Calculated properties

PbBa2TeO6 (R-3) was studied in r2SCAN, where its volume per atom equals 16 Å^3/atom.

Within r2SCAN, MoLiN2 (P6_3/mmc) is found to have a volume per atom of 10 Å^3/atom.

CaPt4Cd4 (I4/mmm) was studied in PBE, where its volume per atom equals 19 Å^3/atom.

Within HSE06, sillimanite (Al2SiO5) is found to have a volume per atom of 10 Å^3/atom. When it is measured, the volume is 10.38 Å³/atom (298 K, diffraction).

Within r²SCAN+rVV10, IrY4I5 (C2/m) is found to have a volume per atom of 34 Å^3/atom.

Within optB86b-vdW, MgSeI6 (P312) is found to have a volume per atom of 37 Å^3/atom.

Within r²SCAN+rVV10, K3Ta3O12B2 (P-62m) is found to have a volume per atom of 13 Å^3/atom. In experiments on K3Ta3O12B2 (P-62m), the volume is 13.02 Å³/atom (diffraction).

Within r²SCAN+rVV10, RbBaScBr6 (P21) is found to have a volume per atom of 33 Å^3/atom.

K2NbO4H (Pm) was studied in r2SCAN, where its volume per atom equals 13 Å^3/atom.

Within r2SCAN, GaTl4LiO4 (I-4) is found to have a volume per atom of 19 Å^3/atom.

TiZrSb (P4/nmm) was studied in r²SCAN+rVV10, where its volume per atom equals 20 Å^3/atom.

KP7 (P2_1/m) was studied in r²SCAN+rVV10, where its volume per atom equals 27 Å^3/atom.

β-NaFeO2-type lithium indium sulfide was studied in r2SCAN, where its volume per atom equals 23 Å^3/atom. In experiments on LiInS2 (Pna21), the volume is 22.43 Å³/atom (diffraction).

BeLa2N2 (I4/mmm) was studied in r²SCAN+rVV10, where its volume per atom equals 16 Å^3/atom.

Sr3O4 (C2/m) was studied in r2SCAN, where its volume per atom equals 16 Å^3/atom.

Within r²SCAN+D4, zirconium nitride iodide (R-3m) is found to have a volume per atom of 21 Å^3/atom.

Within r²SCAN+rVV10, A15 Nb3Te is found to have a volume per atom of 18 Å^3/atom.

Within r²SCAN+rVV10, MgCs4Ge3Cl12 (R3m) is found to have a volume per atom of 28 Å^3/atom.

Within r²SCAN+rVV10, barium hydride nitride (P6_3/mmc) is found to have a volume per atom of 23 Å^3/atom. Experimentally, Ba2NH (R-3m) has a volume of 23.97 Å³/atom (293 K, diffraction).

Within r2SCAN, La2TlF7 (Immm) is found to have a volume per atom of 16 Å^3/atom.

Within r2SCAN, ZnK4O2S (Cmmm) is found to have a volume per atom of 24 Å^3/atom.

Within r²SCAN+rVV10, NaCs2BAs2 (Immm) is found to have a volume per atom of 35 Å^3/atom.

Within r2SCAN, AlZnPt (F-43m) is found to have a volume per atom of 17 Å^3/atom.

ZnNaAs (P4/nmm) was studied in r2SCAN, where its volume per atom equals 20 Å^3/atom.